DFT results

According to rSCAN, TlLi3Se2 (Cmme) (remark: doubtful: it includes the strain energy of another functional's geometry) has a ΔEf of -0.85 eV/atom. At the GGA-PBE level, tetragonal barium strontium hafnium oxide Ba2SrHf3O9 (P4mm) (using the Ba2SrTi3O9 cell parameters) shows a computed band gap of 3.70 eV. At the LDA level, tetragonal tungsten arsenide WAs (I41md) shows an average volume per atom of 15.7 Å³ per atom. According to MACE-MPA-0 (machine-learned potential), Rh3Si2 (P-3m1) (+2% biaxial strain in the (0001) plane, other dimensions held) has a wavenumber of the lowest-lying optical phonon at the Brillouin zone centre (negative if imaginary) of 157.2 cm-1. According to LDA, L12 Ni3Fe (Pm-3m) has an electronic DOS in a window of about ±0.2 eV centered on the Fermi energy of 0.788 states/eV per atom, an average Fermi velocity of 3.059 10⁵ m/s, a DOS spin polarization near EF of -59.76 % and a largest on-site spin moment of 2.783 μ_B. As measured, it has an ordered moment of 3 μB (for Fe, ordered alloy, approximate value, neutron scattering). At the GGA-PBE level, hexagonal NbB2 shows a ρ_calc of 6.856 g/cc, a mean distance to the closest neighbouring atom of 2.010 Å, an a-axis length of 3.105 Å, a c-axis lattice parameter of 3.322 Å and a mean bond length between the Nb site and its 12 nearest neighbours of 2.444 Å. Experimentally, NbB2 (P6/mmm) has a density of 6.97 g/cm³ (hexagonal) and a = 3.086, c = 3.318 Å (AlB2 type). According to GGA-PBE, YAlO3 (Cm) has an average volume per atom of 12.9 Å³ per atom. When YAlO3 (P63/mmc) is measured, the volume is 12.34 Å³/atom (diffraction). At the PET-OMat-S (machine-learned potential) level, cubic cesium copper molybdenum sulfide CsCuMoS4 (F-43m) (remark: without LO-TO splitting) shows a maximum zone-center phonon frequency (no LO-TO splitting) of 503 cm-1.